Simulation summary

compound  symmetry  system  method  theoretical band gap [eV]  measured
Mg2Sc4Sn3Si  Amm2  -  PBEsol  0.00  -
IrMgSrO$_6$(11$\bar{2}$0)  P312  7.8 Å film  HSE06  0.00  -
Sc$_2$Se$_3$(001)  Fddd  11.4 Å film  PBEsol  1.00  bulk Sc2Se3 (Fddd): band gap = 2.13 eV
PtCo$_8$  I4/mmm  -  HSE06  0.00  -
Ba2AuP  R-3m  (11-20) surface, 9.3 Å film  WC  0.64  -
Ag3SF2  Immm  (010) surface, 9.8 Å film  HSE06  0.00  -
Ir$_4$TiSc$_3$  P4/mmm  -  HSE06  0.00  -
PtV$_3$N(100)  C2/m  17.6 Å film  HSE03  0.00  -
Al$_2$Ga$_5$InAs$_8$  C2  -  DD-PBE0  1.13  -
RhIrW$_2$  I4/mmm  -  HSEsol  0.00  -
WNb$_2$TaC$_4$(11$\bar{2}$0)  R3m  4.7 Å film  HSE06  0.00  -
SnGaAg$_2$Sr(010)  Imm2  9.0 Å film  r2SCAN+SOC  0.00  -
HPbOI  C2/m  -  LDA  2.06  -
Zn$_2$Pd$_3$O$_8$  C2/m  -  HSE06  2.63  -
La$_2$Sb(001)  P4/nmm  9.0 Å film  HSE06  0.00  bulk La2Sb (I4/mmm): band gap = 0 eV (a metal, no gap)
CuAl$_3$Ti  Cm  -  PBEsol  0.00  -
hcp Sn  P63/mmc  -  vdW-DF2  0.00  Sn (α, Fd-3m): band gap = 0.0 eV (0 K)
RhMn3Te8  R-3m  sheet, 1 layer  HSE06  0.00  -
BaPt$_2$GeBi(100)  P2$_1$/m  14.3 Å film  HSE06  0.00  -
Y4ScCu5  P4/mmm  (101) surface, 13.3 Å film  HSE12s  0.00  -
Sn$_2$Pd$_6$Si  -  film, in (10$\bar{1}$0) orientation,, about 12 Å thick (on the ordered crystal's own axes), with Ni for the outermost Pd  HISS+SOC  0.00  -
MoCoGe  Pnma  (001) surface, 13.9 Å film  SCAN+rVV10  0.00  -
MgZn2Se3  I-4m2  (100) surface, 8.1 Å film  HSE03  2.93  -
AlGa$_4$P$_3$As$_2$  R3m  -  r2SCAN+SOC  1.56  -
SnGe$_3$  R$\bar{3}$  -  HSE06  0.00  -
Ag$_2$Au$_4$Y  I4/mmm  -  r2SCAN  0.00  -
Zn$_2$Au$_2$Ni  C2/m  -  PBEsol+DMFT  0.00  -
AuTi$_6$As$_2$(10$\bar{1}$0)  P$\bar{6}$2m  18.2 Å film  HSE06  0.00  -
Ba$_3$Ge$_4$(010)  Immm  10.0 Å film  HSE06  0.00  -
ThSe(110)  Pm$\bar{3}$m  15.3 Å film  HSE06  0.00  bulk ThSe (Fm-3m): band gap = 0 eV (a metal, no gap)
TiRh  Cmcm  -  HISS  0.00  TiRh (phase not stated): band gap = 0 eV (a metal, no gap)
m-ZrO$_2$  -  -  WC  3.58  band gap = 5.83 eV (monoclinic, direct)